AM05 gives aluminum arsenide (remark: doubtful: it includes the strain energy of another functional's geometry) a ΔE_f of -0.40 eV per atom. Experiment gives AlAs (F-43m) a formation enthalpy of -0.61 eV/atom (298 K, thermochemical tables).
DFT (PBEsol) predicts that ordered FeTe1.5S0.5 in No. 6 has a ΔE_f of -0.28 eV per atom.
DFT (LDA) gives GePbSi2C3Sn in Pm a ΔE_f of 0.62 eV per atom.
DFT (PBEsol) predicts that CoPd in R-3m (remark: doubtful: it includes the strain energy of another functional's geometry) has a ΔE_f of 0.12 eV per atom.